Simulation summary

r2SCAN predicts that W4MoN5 in Cm (at 8 GPa) has a density of states within about 0.2 eV of the Fermi energy of 0.499 states/eV per atom.
PBE predicts that monoclinic In₃GaP₂As₂ in Cm, monoclinic (biaxially strained by -1% in the (001) plane) has a strain-induced change in total energy of 1.604 meV per atom and a mean in-plane stress σ∥ (positive = tensile) of -0.984 GPa.
PBE+U predicts that orthorhombic NaV₃NbO₉ in Pmn2₁, orthorhombic has a largest single-site spin moment (m_max) of 1.060 Bohr magnetons.
PET-OMat-S (machine-learned potential) predicts that WSiC2 in P63mc has an atomic volume of 11.7 Å3/atom.
HSE06 gives orthorhombic ordered WS₁.₅Se₀.₅ in Pmc2₁, orthorhombic (remark: doubtful: it includes the strain energy of another functional's geometry) an energy relative to the Pmm2 ordering of -1.792 meV per atom.
HSE06@PBE gives hexagonal InAlO₃ in P6₃/mmc, hexagonal (under biaxial strain of +1% in the (0001) plane, other dimensions fixed) a calculated bandgap energy of 3.82 eV.
MACE-MPA-0 (machine-learned potential) predicts that tetragonal Ti₃MoRuCo in P4mm, tetragonal (biaxially strained by -0.5% in the (001) plane) has a strain-induced change in total energy of 0.786 meV per atom and a mean in-plane stress σ∥ (positive = tensile) of -1.736 GPa.
MACE-MPA-0 (machine-learned potential) predicts that NbMoN2 in P-3m1 has a bulk modulus B0 of 384 GPa.
PBEsol predicts that monoclinic Hf₂TiVO₈ in Pm, monoclinic (biaxially strained by +0.75% in the (010) plane) has a unit-cell parameter a of 6.223 Å, a unit-cell parameter b of 3.819 Å, a c lattice constant of 9.309 Å, a density of 4.386 g/cm³, a mean nearest-neighbor separation of 1.874 Å and a shortest bond length from Hf to its first coordination sphere of 1.916 Å.
PBE predicts that tetragonal Sr₂ZrTiO₆ in P4/mmm, tetragonal has a ΔEf of -3.20 eV atom⁻¹.
PBE predicts that orthorhombic In₈AsPSb₆ in Imm2, orthorhombic ([100] axis strained uniaxially by +1.5%) (remark: doubtful: the gap is so narrow that the bands may be crossed or inverted) has a calculated bandgap energy of 0.04 eV.
PBE predicts that orthorhombic rubidium graphite in Fddd, orthorhombic (remark: doubtful) has a density of states within about 0.4 eV of the Fermi energy of 0.191 states/eV per atom.
revPBE+D3 predicts that trigonal Sn₃S₄Se₂ in P3̄m1, trigonal (biaxially strained by +1.5% in the (0001) plane) has a calculated minimum vertical band gap of 1.014 eV.
PBE gives orthorhombic ZrTaSiSn in Pmmm, orthorhombic (at 12 GPa) a density of states within about 0.2 eV of the Fermi energy of 0.500 states/eV per atom.
r2SCAN predicts that rhombohedral LiBiTiSnO₆ in R3, rhombohedral ([112̄0] axis strained uniaxially by +2.25%) has a c lattice constant of 27.73 Å, a density of 6.534 g/cm³, a mean nearest-neighbor separation of 1.986 Å, a shortest bond length from Li to its first coordination sphere of 2.062 Å, a largest Li–ligand distance in the first coordination shell of 2.845 Å and an average strain perpendicular to the loading direction of -0.226 %.
SevenNet-l3i5 (machine-learned potential) gives trigonal NbSi₄C₃Ge₂ in P3m1, trigonal (at 12 GPa) an atomic volume of 12.9 Å3/atom.
r2SCAN predicts that rhombohedral Mg₂GeSiO₆ in R3, rhombohedral (biaxially strained by +0.5% in the (0001) plane) has a harmonic average of the effective mass of holes over crystal directions of 2.381 m0.
Experimentally, unstrained GeO2 (rutile, P42/mnm) has a band gap of 4.68 eV (10 K, optical absorption). HSE06@PBE predicts that rutile germanium dioxide in P4₂/mnm, tetragonal (biaxially strained by -1% in the (001) plane) has a calculated bandgap energy of 3.44 eV.
r2SCAN predicts that orthorhombic Ba₂SrTi₃O₉ in Cmmm, orthorhombic (at 12 GPa) has an atomic volume of 11.8 Å3/atom.
PBEsol gives orthorhombic ZrHfSiGe in Pmmm, orthorhombic a ΔEf of -0.59 eV atom⁻¹.
PBEsol gives orthorhombic Pb₃GeSn₂ in Imm2, orthorhombic a ΔEf of 0.22 eV atom⁻¹.
LDA predicts that hcp palladium (at 6 GPa) has a density of states within about 0.2 eV of the Fermi energy of 2.125 states/eV per atom and a Fermi velocity averaged over the Fermi surface of 2.504 10⁵ m/s.
PBEsol gives rhombohedral tribarium tungstate in R3̄, rhombohedral (under biaxial strain of +1.6% in the (0001) plane, other dimensions fixed) a strain-induced change in total energy of 4.939 meV per atom and a mean in-plane stress σ∥ (positive = tensile) of 2.970 GPa.
AM05 predicts that an ultrathin sheet of Mn₂GeO₂ has a density of states within about 0.2 eV of the Fermi energy of 0.525 states/eV per atom, a near-EF spin polarization of 13.02 % and a largest single-site spin moment (m_max) of 2.789 Bohr magnetons.
GLLB-SC predicts that an ultrathin sheet of SnZnS₂ (same cell size and shape as SnZnSe₂) has a calculated bandgap energy of 2.19 eV.
r2SCAN gives cubic LiCdAuSn in F4̄3m, cubic a density of 9.407 g/cm³, a mean nearest-neighbor separation of 2.922 Å, a unit-cell parameter a of 6.747 Å and a mean Cd-site bond distance (CN = 8) of 2.922 Å.
PET-OMat-S (machine-learned potential) predicts that HfMnGa2 in Cmmm has a bulk modulus B0 of 93 GPa.
r2SCAN gives orthorhombic CrMnTe₂ in Imm2, orthorhombic (remark: doubtful: it includes the strain energy of another functional's geometry) a ΔEf of -0.39 eV atom⁻¹.
PBEsol gives orthorhombic ordered AlP₀.₅As₀.₅ in Pmn2₁, orthorhombic (same cell size and shape as Ga₂PAs) (remark: doubtful) a me* of 0.31 m0.
rVV10 gives monoclinic iron phosphorus trisulfide in C2/m, monoclinic a ΔEf of -0.34 eV atom⁻¹.
PBEsol predicts that Ba3SrSi8 in Cmmm has an atomic volume of 23.9 Å3/atom.
Measurements on Cu (Fm-3m) find a C44 of 75.6 GPa (single crystal, 300 K, ultrasonic pulse-echo), a Poisson's ratio of 0.35 (annealed), a longitudinal speed of sound of 5.01 km/s (298 K), a transverse speed of sound of 2260 m/s (mean value) and a Debye temperature of 345 K (approximate). r2SCAN gives cubic copper in Fm3̄m, cubic an elastic tensor component C44 of 91.54 GPa, a polycrystalline Poisson's ratio ν (Hill average) of 0.342, a polycrystalline longitudinal elastic wave velocity vl of 5.098 km s⁻¹, a polycrystalline transverse sound velocity of 2.498 km s⁻¹ and a Debye temperature from elastic wave velocities of 370.7 K.